DFT results

Task: estimate the r2SCAN+rVV10 result for Ca₂CdSb₂ (Pnma).
Answer: magnetic moment 0.00 Bohr magnetons per atom

Task: estimate the DFT-r2SCAN result for SrRu₂O₈ (R3̄).
Answer: particle elongation (Gibbs–Wulff construction) 1, particle flatness (Wulff model) 1.21, largest {hkl} Wulff area fraction 43 %, surface energy weighted by Wulff facet area fractions 0.21 J m-2, formation energy of a 5 nm nanoparticle -1.255 eV/atom and particle sphericity from the Wulff construction 0.88

Q: What does DFT-r2SCAN give for calcium peroxide (Pa3̄)?
A: The high-frequency dielectric constant ε∞ (r2SCAN) is 3.02.

Q: What does DFT-HSE06 give for silver copper sulfide (Pnma)?
A: The calculated lowest direct bandgap is 1.23 eV and the calculated Eg^SOC is 1.23 eV.
Measurements on AgCuS (room-temperature orthorhombic (beta), Cmc21) find a band gap of 0.9 eV (optical diffuse reflectance) and a band gap of 1.25 eV (powder, 300 K, diffuse reflectance).

Q: What does DFT-r2SCAN give for RbAlTi₃O₈(010) surface (Cm)?
A: The surface energy γ is 1.48 J m-2.

Task: estimate the DFT-r2SCAN result for Cu₃SbSe₄ (I4̄2m).
Answer: K0 65 GPa

Q: What does r2SCAN+rVV10, at 300 K with vibrations give for Sn₃GeTe₄ (R3m)?
A: The phonon-corrected volume V at room temperature from the r2SCAN meta-GGA is 31.61 Å3/atom.

Task: estimate the r2SCAN+rVV10 result for GaZr₄Se₈ (R3̄m).
Answer: mean atomic volume 25.6 Å3/atom